hexagonal MoNi5 (space group #189) by LDA (remark: doubtful: it includes the strain energy of another functional's geometry) => ΔH_f -0.1 eV per atom
monoclinic Rh6PtGa (space group #12), Ga_Rh^{×} (next to 2 Ga, 2 Pt and 8 Rh), 32 atoms per supercell by HSE => DOS near E_F (about ±0.4 eV) 0.720 states/eV per atom
orthorhombic TaW2ReSe8 (space group #25) by rVV10 (remark: doubtful: the cells may be in different spin or electronic states, so their differences needn't come from the stated change) => incompressibility 49 GPa
trigonal BaMoSbO6 (space group #149) by r²SCAN => DOS near E_F (about ±0.4 eV) 0.258 states/eV per atom
monoclinic FeP (space group #12) by HSE => V/N 11 A^3/atom [measured: FeP (Pna21): volume = 11.65 Å³/atom (diffraction)]
monoclinic Sr3Cu2Sn4(0 0 1) surface (space group #12), d_slab = 9.1 Å by GGA-PBEsol => DOS near E_F (about ±0.2 eV) 0.377 states/eV per atom
trigonal Sr2Ca4La (space group #156), V_Ca^{×} (next to 6 Ca and 6 Sr), 28-atom cell, μ_i = μ_i(pure element) by PBEsol+SOC => defect formation enthalpy ΔH_f 1.1 eV
hexagonal Ba2Cu6P3 (space group #189), Ca_Ba, sublattice concentration 1/6 by HSE => ΔE_sub 0.7 eV